Calculated properties

r2SCAN meta-GGA predicts that AuTi6Sb [#200] has a V/N of 17.0 Å³/atom.
HSE06 hybrid DFT gives Bi2CoFeO6 [Cm] a V/N of 13.4 Å³/atom.
r2SCAN meta-GGA predicts that Au3AsSe4 [#31] has a V/N of 25.2 Å³/atom.
r2SCAN meta-GGA predicts that Sn2PdNi [#164] has a V/N of 18.5 Å³/atom.
r2SCAN meta-GGA predicts that Pt3Sr2Si5 [#72] has a V/N of 18.1 Å³/atom.
r2SCAN meta-GGA gives Mo2AsS2 [#11] a V/N of 17.2 Å³/atom.
DFT (PBEsol) predicts that TiCr2Ni9 [P4/mmm] has a V/N of 10.9 Å³/atom.
r2SCAN meta-GGA gives cubic SrVO3 [Pm-3m] a V/N of 11.3 Å³/atom. Experiment gives it a volume of 11.35 Å³/atom (diffraction).